First-principles data

With Boltzmann equation in PET-MAD, on a structure that the potential relaxed and DFT didn't, we obtain for tetragonal BiLa₂Sb (No. 123) (temperature: 300) a coherence fraction κ_C/κ_L at room temperature (MLIP, BTE) of 0.86 %, a relative contribution of four-phonon processes to the scattering of heat-carrying modes at room temperature, from the Boltzmann transport equation with a machine-learned potential of 26.5 %, a phonon mean free path at 50% cumulative lattice thermal conductivity at room temperature (BTE, machine-learning potential) of 33.5 nm, a lattice thermal conductivity along the a axis at room temperature from the Boltzmann transport equation with a machine learning interatomic potential of 7.61 W/(m K), a BTE-calculated LTC along the b axis at room temperature using a machine-learning force field (MLFF) of 7.61 W/(m K) and a c-axis phonon thermal conductivity κ_ph at room temperature (Boltzmann transport equation, MLFF) of 6.46 W/(m K).
With r2SCAN, from the optical spectrum, we obtain for rhombohedral C₂Na₃Pd (No. 166) an intraband plasma frequency of 3.18 eV.
Calculations on hexagonal AuGaLi (No. 194) with GGA-PBEsol yield a ρ_calc of 9.61 g/cc, an E_hull (compound itself excluded from the hull) of -39 meV/atom and a DOS at the Fermi level of 0.27 per eV per atom.
With HSE, we obtain for rhombohedral CaGeO₃ (No. 148) a calculated band gap E_g of 5.78 eV.
Calculations on RaPrCuS3 (Pnma) with r2SCAN+rVV10 yield a formation energy per atom of -1.85 eV per atom.
Experiment gives P2S3 (phase not stated) a formation enthalpy of -19.2 kcal/mol (298 K). Calculations on monoclinic P₂S₃ (No. 13) with r2SCAN+rVV10 yield a formation energy per atom of -0.18 eV per atom.
With r2SCAN+rVV10, we obtain for rhombohedral ordered Al₂Sn₀.₅Ge₀.₅Sb₂ (No. 160) a shear modulus of 32 GPa and a Young's modulus (Y) of 82 GPa.
With a thermal average over PBEsol's bands (fitted to HSE06's), we obtain for r-BN (No. 160) (carriers: holes) a m*_h,cond (HSE06 bands) of 0.906 mₑ.
Calculations on a (211)-oriented surface of cubic GeMo₂Ti (No. 225) with GGA-PBEsol yield a surface energy per unit area of 1.64 J m⁻².
With r2SCAN+rVV10, we obtain for a (011̄2)-oriented surface of rhombohedral CsGe₇P₁₅ (No. 160) (remark: may be polar) a surface energy per unit area of 0.75 J m⁻².
With r²SCAN, we obtain for tetragonal HfOs₄Sc₂Ta (No. 123) a ρ_calc of 15.34 g/cc, an E_hull (compound itself excluded from the hull) of -8 meV/atom, a cohesive energy (E_coh) of 7.48 eV per atom and a DOS at the Fermi level of 0.26 per eV per atom.
Calculations on CdNiO3 (R-3) with r2SCAN+U yield a ρ_calc of 6.70 g/cc and an E_hull (compound itself excluded from the hull) of 79 meV/atom.
Calculations on Ra2Pd2Au (Cmcm) with r²SCAN yield a bulk modulus of 40 GPa.
Calculations on cubic CoFeNi₂ (No. 216) with r²SCAN yield a bulk modulus of 202 GPa.
Calculations on hexagonal B₆HfMg₂ (No. 191) with r²SCAN yield a bulk resistivity at room temperature of 10.5 uOhm cm.
With Boltzmann equation in r2SCAN+U, we obtain for orthorhombic O₇TiV₂ (No. 33) (temperature: 300) an orientation-averaged phonon thermal conductivity at room temperature from r²SCAN+U Boltzmann transport calculations of 1.75 W/(m K), a minimum over directions of the lattice thermal conductivity κ_l at room temperature from Boltzmann transport using r2SCAN with a Hubbard U correction of 1.58 W/(m K), a ratio of maximum to minimum directional lattice thermal conductivity at room temperature from the Boltzmann transport equation with r2SCAN+U of 1.18, a mean phonon Γ/ω (r2SCAN+U, 300 K) of 3.4 % and a fraction of the lattice thermal conductivity from wave-like tunneling at room temperature in r2SCAN with a Hubbard U correction of 36 %.
When PbSr2 (Pnma) is measured, the volume is 38.47 Å³/atom (diffraction). Calculations on orthorhombic PbSr₂ (No. 62) with r²SCAN yield a volume per atom of 39.1 Å3/atom.
With r2SCAN+U, we obtain for Mn3NF3 (Pm-3m) (temperature: 300) (remark: without scattering by spins) a maximum directional κ_L at room temperature from the r2SCAN+U phonon Boltzmann transport equation of 6.10 W/(m K), an orientation-averaged κ_ph at room temperature with all elements monoisotopic (Boltzmann transport, r2SCAN with a Hubbard U correction) of 6.10 W/(m K), a r2SCAN+U phonon thermal conductivity in the a direction at room temperature from Boltzmann transport theory of 6.10 W/(m K), a b-axis κ_L at room temperature from the phonon BTE with r2SCAN+U of 6.10 W/(m K) and a lattice thermal conductivity along the c axis at room temperature (BTE, r2SCAN+U) of 6.10 W/(m K).
Calculations on B1 SSc with anisotropic Eliashberg theory in r2SCAN yield a superconducting transition temperature from anisotropic Eliashberg theory in r2SCAN, including any correction for spin-orbit coupling of 9.2 K.
Calculations on tetragonal CdGa₂Sb₄Si (No. 121) (temperature: 300) with Boltzmann equation in PET-MAD, on a structure that the potential relaxed and DFT didn't yield a Tr(κ_L)/3 at room temperature (BTE, ML interatomic potential) of 13.32 W/(m K), a largest eigenvalue of the κ_l tensor at room temperature (MLIP + BTE) of 13.48 W/(m K), a κ_L along the lowest-κ direction at room temperature (MLIP, BTE) of 12.98 W/(m K), a κ_ph anisotropy ratio (max/min, 300 K, MLFF + BTE) of 1.04, a κ_L,avg (300 K, isotopically pure, BTE, MLIP) of 13.54 W/(m K) and an avg. phonon linewidth/frequency (300 K, BTE, ML potential) of 0.71 %.
With r²SCAN, we obtain for tetragonal BaO₈Re₂ (No. 82) a shear modulus of 11 GPa and a Young's modulus (Y) of 28 GPa.
With r2SCAN+U, we obtain for triclinic Cr₄La₃O₁₆Y (No. 1) (remark: the magnetic order is undecided) a net magnetic moment μ of 0.00 Bohr magnetons per atom.
With r²SCAN, we obtain for the (01-11) surface of Ba3Sn2SbO9 (P-3m1) a work function of 3.28 eV.
Calculations on a (221̄)-oriented surface of monoclinic H₃PtRa (No. 15) with r2SCAN+rVV10 yield an E_vac − E_VBM of 3.67 eV.